| formula | space group | system | method | remark | result | observed |
|---|---|---|---|---|---|---|
| HgZnSeTe | Pmn2₁ | -0.5% uniaxial strain along [100] | GGA-PBEsol | - | electronic density of states near the Fermi level (within about 0.2 eV) 0.020 states/eV per atom; strain-induced change in total energy 0.126 meV atom⁻¹; applied uniaxial stress (σ > 0 for tension) -0.246 GPa | - |
| molybdenum triselenide | Imma | - | GGA-PBEsol | - | electronic density of states near the Fermi level (within about 0.2 eV) 0.655 states/eV per atom | - |
| Ba2CoB2O6 | R-3m | - | mBEEF | doubtful: the average over energy may be far from the value at the Fermi level itself, and can even change the other way | electronic density of states near the Fermi level (within about 0.4 eV) 0.256 states/eV per atom | - |
| WIr₅Al₄ | P4/mmm | - | HSE | - | electronic density of states near the Fermi level (within about 0.2 eV) 0.112 states/eV per atom | - |
| Au8Zn2Tl | C2/m | - | GGA-PBEsol | - | mean atomic volume 17.5 Å³/atom | - |
| MgCrIn₄Se₈ | R3m | - | SCAN+rVV10 | - | electronic density of states near the Fermi level (within about 0.4 eV) 0.177 states/eV per atom; electron spin polarization in an energy window around EF 30.78 %; largest on-site spin moment 3.421 Bohr magnetons | - |
| CsLaSn₂O₆ | P4/mmm | -0.5% uniaxial strain along [001] | r²SCAN | - | average transverse strain 0.126 % | - |
| lead dioxide | I4₁/amd | - | DFT-LDA | doubtful: it includes the strain energy of another functional's geometry | energy relative to the rutile phase 80.15 meV atom⁻¹ | - |
| HfTiSnS6 | R-3 | +2.25% uniaxial strain along [11-20], other dimensions held | r²SCAN+D3(BJ) | - | theoretical electronic band gap 0.43 eV | - |
| RuPt₄NiAl₄ | Amm2 | - | GGA-PBEsol | - | electronic density of states near the Fermi level (within about 0.2 eV) 0.501 states/eV per atom; electron spin polarization in an energy window around EF 5.77 %; largest on-site spin moment 0.199 Bohr magnetons | - |
| Ag₅Au₂ | I4/mmm | - | HISS | doubtful: the k-mesh, or the interpolation on it, may be too coarse | electronic density of states near the Fermi level (within about 0.2 eV) 0.178 states/eV per atom | - |
| FePtCu | Imm2 | spins parallel | WC | - | mean atomic volume 12.9 Å³/atom | - |
| manganese silicon telluride | P3̄1c | - | PET-OMat-S (machine-learned potential) | not the ground state | mean atomic volume 28.2 Å³/atom | - |
| Sc₂SnS₄ | Cmcm | - | HSE | - | theoretical electronic band gap 1.24 eV | - |
| Ru4IrPtNi2Al8 | Fmm2 | - | r²SCAN | - | electronic density of states near the Fermi level (within about 0.4 eV) 0.254 states/eV per atom | - |
| Cd2SSe | Cccm | - | HSE | - | relative energy vs. I41/amd ordering 0.215 meV atom⁻¹ | - |
| ditantalum boride | I4/mcm | - | r²SCAN | - | electronic density of states near the Fermi level (within about 0.2 eV) 0.437 states/eV per atom | - |
| MgVI4 | P2/m | - | r²SCAN+D3(BJ) | - | magnetic moment 0.50 μ_B/atom | - |
| Sn₃WTe₂S₂Se₄ | Pm | on the lattice of Mo3WTe2S2Se4 | HSE | - | theoretical electronic band gap 0.00 eV | - |
| W₃NbSi₈ | Cmmm | - | rev-vdW-DF2 | - | electronic density of states near the Fermi level (within about 0.4 eV) 0.214 states/eV per atom | - |
| cesium hexafluoroaluminate | Fm3̄m | - | SCAN+rVV10 | - | mean atomic volume 19.3 Å³/atom | volume 20.26 Å³/atom (diffraction) |
| LaTaN₂O | P3₂21 | - | r²SCAN | - | hole conductivity effective mass (directional harmonic mean) 1.129 m₀; 50th-percentile optical transition energy 5.318 eV; energy difference ΔE with respect to the Fmmm phase -32.23 meV atom⁻¹ | - |
| ordered MnSe₀.₅Te₀.₅ | Pmmn | on the lattice of Cd2SeTe | HSE | - | largest on-site spin moment 4.600 Bohr magnetons | - |
| Mg₂Sn₃ZnO₆ | Pm | - | r²SCAN+rVV10 | - | 50th-percentile optical transition energy 5.304 eV | - |
| FeCoPt4 | P21/m | - | r²SCAN | - | electronic density of states near the Fermi level (within about 0.4 eV) 0.816 states/eV per atom; electron spin polarization in an energy window around EF -35.41 %; largest on-site spin moment 3.423 Bohr magnetons | - |
| Y3GeN | Pm-3m | on the lattice of La3GeN | r²SCAN | - | theoretical electronic band gap 0.00 eV | - |
| Hf₅Fe₄Ge | P4/mmm | - | GGA-PBEsol | - | formation enthalpy -0.33 eV atom⁻¹ | - |
| LaBiAl2O6 | P4/mmm | - | TASK | doubtful | hole conductivity effective mass (directional harmonic mean) 1.258 m₀ | - |
| Ca₂TaN₃ | C2/m | - | SevenNet-0 (machine-learned potential) | without LO-TO splitting | top zone-centre optical mode 587 cm⁻¹ | - |
| ordered WS₀.₅Se₁.₅ | P3m1 | - | GFN1-xTB (tight binding) | - | incompressibility 57 GPa | - |
| RuCl2F6 | R-3 | - | PBEsol+DMFT | - | theoretical electronic band gap 0.00 eV | - |
| Co₄Pt₅Ni | P4/mmm | at 1.5 GPa | BEEF-vdW | - | electronic density of states near the Fermi level (within about 0.2 eV) 1.111 states/eV per atom; electron spin polarization in an energy window around EF -63.23 %; largest on-site spin moment 1.939 Bohr magnetons | - |